First-principles data

Compound & Space group & Case & measured & Theory & Remark & Result \\
\hline
cubic PbTi$_3$ & Pm$\bar{3}$n & - & - & HSE06 & - & spin polarisation near the Fermi level -1.79 %; largest spin moment on one atom 0.982 μB \\
monoclinic AgCuO$_3$ & P2 & 2 + 2 superlattice & - & GW (G0W0@r2SCAN) & doubtful: differences from other cells or methods may come from unequal k-meshes, smearings or other settings & calculated band gap 1.0 eV \\
orthorhombic GeIr & Pnma & - & volume 15.37 Å³/atom (diffraction) & r2SCAN & - & volume 16 Å³/atom \\
ζ-Ta4C3 & R-3m & - & - & HSE06 & - & density of states within about 0.4 eV of the Fermi level 0.198 states/eV per atom \\